First-principles data

| Crystal | Space group | System | Theory | Remark | Work function [eV] | measured |
|---|---|---|---|---|---|---|
| Cu2Pt | I4/mmm | (100) surface plane, 5.5 Å thick film | r2SCAN | - | 5.21 | - |
| half-Heusler HfNiSi | - | (110) surface plane, 10.1 Å thick film | RPBE | - | 3.87 | - |
| TiN | - | (110) film, about 8 Å thick, with Zr for the outermost Ti | PBE | - | 3.27 | - |
| GeSb2Se4 | R3m | nanosheet, 2 ML | rev-vdW-DF2 | doubtful | 5.80 | - |
| C3PbSi3Sn | - | neutral antisite silicon on the carbon sublattice (Si_C) (site 2 of 3) in a sheet, 32-atom simulation cell | PBE+D3 | doubtful | 3.99 | - |
| ordered W0.75Mo0.25Si2 | Immm | (010) surface plane, 7.9 Å thick film | PBE | - | 4.50 | - |
| Hf3Se8V | - | nanosheet | r2SCAN | doubtful | 5.37 | - |
| Ta | Im-3m | (110) surface, 9.4 Å film | PBEsol | - | 4.91 | work function = 4.74 eV (single crystal, (110) face, value recommended in a review of measurements) |
| CoCuNi | P3m1 | (11-20) surface plane, 3.7 Å thick film | PBEsol | - | 4.54 | - |
| Co | - | (110)-oriented slab, approximately 8 Å thick | PBE | - | 4.37 | - |
| HfRh3 | Pm-3m | (111) surface plane, 9.1 Å thick film | PBE | - | 4.60 | - |
| Al | - | (110)-oriented slab, thickness ≈ 10 Å, Cu substituted for the outermost Al | PBEsol | - | 4.34 | - |
| Mn2CoNi | P4/mmm | (110) surface, 8.1 Å film | PBEsol | - | 4.74 | - |
| AgPb | Pm-3m | (110) surface, 15.5 Å film | PBE | - | 3.97 | - |
| Ca2N | R-3m | (11-20) surface, 8.9 Å film | PBEsol | - | 2.36 | Ca2N (R-3m): work function = 3.5 eV (photoemission) |
| AuNi2Sn | Fm-3m | (110) surface plane, 4.4 Å thick film | PBE | - | 4.58 | - |
| AgAl3 | C2/m | (001) surface plane, 4.8 Å thick film | LDA | - | 4.42 | - |
| HfVN2 | P-6m2 | (11-20) surface, 4.4 Å film | PBE | - | 3.53 | - |
| BiInMnTe4 | R3m | nanosheet, 2 ML | PBE+D3(BJ) | doubtful | 4.93 | - |
| AuCu3 | - | (111)-oriented slab, approximately 11 Å thick | PBE+D3 | - | 4.97 | - |
| AlTaTe4 | P2/m | sheet, 2 layers | r2SCAN | - | 5.08 | - |
| ordered Hf0.5Ti0.5Si2 | Amm2 | (010) surface plane, 3.6 Å thick film | PBEsol | - | 4.58 | - |
| HfN2W | P-6m2 | (11-20) surface plane, 8.9 Å thick film | PBEsol | - | 3.77 | - |
| monoclinic NaNiO2 | - | (100) surface plane, 10.0 Å thick film | PBEsol | - | 5.18 | - |
| C54 TiGe2 | Fddd | (100) surface, 11.2 Å film | WC | - | 4.07 | - |
| FeNi3 | - | (111)-oriented slab, thickness ≈ 8 Å, Co substituted for the outermost Ni | r2SCAN | - | 5.09 | - |
| GaSe | - | neutral gallium vacancy (V_Ga) in a sheet, in-plane strain εxx = εyy = +2%, 36 atoms per cell | PW91 | - | 5.58 | - |
| L11 PdPt | - | (11-20) surface plane, 8.2 Å thick film | PBEsol | - | 5.20 | - |
| GeSiTi | C2/c | (010) surface plane, 4.2 Å thick film | PBEsol | - | 4.57 | - |
| beta-SiZr | Cmcm | (010) surface plane, 14.8 Å thick film | LDA | - | 3.59 | - |
| Mo2ReS3Se3 | Cm | nanosheet, 2 ML | r2SCAN+D3(BJ) | doubtful | 4.20 | - |
| AsKSn | P6_3mc | (10-10) surface plane, 10.7 Å thick film | HSE06 | - | 3.05 | - |